Calculated properties

Compound; Symmetry; measured; Method; Volume [Å³ per atom]
monoclinic CsPdPtSe3; C2/m, monoclinic; -; r2SCAN+rVV10; 27.7
LaRhTe; F-43m; -; r2SCAN; 25.5
orthorhombic Br2ClV; Fddd, orthorhombic; -; r2SCAN+U; 27.7
hexagonal GeMn6Sn5Ti; P6mm, hexagonal; -; r2SCAN; 18.0
rhombohedral Ag3AuO2; R-3m, rhombohedral; -; r2SCAN+rVV10; 29.5
NbTe3Br6; P1; -; r2SCAN+rVV10; 33.8
tetragonal BaBi2Sb; P4/mmm, tetragonal; -; optB86b-vdW; 32.3
orthorhombic BF5Pd; Cmcm, orthorhombic; -; r2SCAN; 16.3
monoclinic Nb3S5; Cm, monoclinic; -; PBE; 18.4
tetragonal Bi2MoO6; I-42m, tetragonal; Bi2MoO6 (Pca21): volume 13.62 Å³/atom (diffraction); r2SCAN; 15.7
cubic TiW3; Fm-3m, cubic; -; PBE; 16.0
FrIF; R-3m; -; r2SCAN+rVV10; 41.4
hexagonal Ca2Si3Tb3; P6_3/mcm, hexagonal; -; r2SCAN; 25.5
orthorhombic Cl2Zn; Pna2_1, orthorhombic; Cl2Zn (P21/c): volume 25.33 Å³/atom (diffraction); r2SCAN; 25.8
tetragonal F9Fr9Mn2O2; I4/mmm, tetragonal; -; r2SCAN+U; 25.4
rhombohedral Ca2HgO3; R-3m, rhombohedral; -; r2SCAN; 15.9
orthorhombic GdN4NbTi; Cmc2_1, orthorhombic; -; r2SCAN; 11.6
ZnAl2Te4; C2221; -; r2SCAN; 32.2
Mn2CoSb2; Ibam; -; r2SCAN; 19.2
tetragonal CsFeO2; I-42d, tetragonal; -; r2SCAN; 18.4
Ba2VWO6; Fm-3m; -; r2SCAN+rVV10; 13.0
rhombohedral IrKSe2; R-3m, rhombohedral; -; PBE; 23.5
rhombohedral ordered Cs1.25Na0.75Se; R3, rhombohedral; -; PBE; 43.3
Li2MgSiO4; Imma; Li2MgSiO4 (P21/c): volume 10.51 Å³/atom (diffraction); r2SCAN+U; 10.6